Y4AgAl3 (Pmmm, #47) by r²SCAN => volume 23.7 Å³/atom
SrSnSeO6 (P312, #149) by DFT-LDA => mean electronic relative permittivity 3.537, long-wavelength refractive index (mean over directions) 1.881, birefringence (extraordinary less ordinary index) -0.174
Nb3VS10 (Pm, #6) by r²SCAN+D3(BJ) => mean distance from V to its nearest neighbour 2.045 Å, mean distance from Nb to its nearest neighbour 2.157 Å
cubic magnesium silicide, biaxially strained by +3% in the (110) plane by mBEEF => volume 21.8 Å³/atom; vs experiment: unstrained Mg2Si (Fm-3m): volume 21.34 Å³/atom (diffraction)